DFT results

We ran GGA-PBEsol on InK2CsCl4 in P2/m and found that its CBM effective mass is 0.68 m_0.
When InAgSr in C2/m is calculated with GGA-PBEsol, the volume is 26.5 Å³ per atom.
When IrCo in Fddd is calculated with r²SCAN, the density of electronic states g(E) within roughly 0.4 eV on either side of the Fermi level is 1.112 states/eV per atom, the spin polarization near the Fermi level is -23.24 % and the highest spin moment of any atom is 1.825 Bohr magnetons.
We ran SevenNet-0 (machine-learned potential) on TaLaSr2O6 in R-3 and found that its G_VRH is 44.50 GPa, its E_Hill is 117.8 GPa, its C11 is 201.2 GPa, its C12 is 98.50 GPa, its C13 is 62.98 GPa and its C33 is 165.1 GPa.
We ran GGA-PBEsol on AuAgPt2Zr8 in I4/mmm (-0.8% biaxial strain parallel to (100)) and found that its volume is 19.9 Å³ per atom.
We ran GGA-PBEsol on CsLiCu2Br4 in I222 (-1% uniaxial strain along [100]) and found that its lowest zone-centre optic mode frequency (negative when imaginary) is 13.64 cm-1, its orientationally averaged electronic relative permittivity εr,∞ is 3.355 and its orientationally averaged refractive index in the long-wavelength limit is 1.832.
When LiGeP in P3m1 is calculated with PET-MAD-S 1.6+D3(BJ) (machine-learned potential), the volume is 18.4 Å³ per atom.
When HfLu2MgO6 in R-3 is calculated with r2SCAN+D3(BJ)-ATM, the volume is 12.4 Å³ per atom.
We ran LDA on Cd2Hg2Se2TeS in P1 and found that its volume is 27.5 Å³ per atom.
When AlIrRuZr in F-43m is calculated with PET-OMat-S (machine-learned potential), the formation enthalpy is -0.88 eV per atom.
When YSe (Fm-3m) is measured, a = 5.703 Å (diffraction). We ran GGA-PBEsol on rock-salt yttrium monoselenide and found that its D_calc is 6.053 g/cm3, its nearest-neighbor distance averaged over all atoms is 2.845 Å, its unit-cell parameter a is 5.690 Å and its mean distance between the yttrium site and the 6 closest atoms is 2.845 Å.
When MnCo in Pm-3m is calculated with MEAM (force field), the volume is 11.4 Å³ per atom.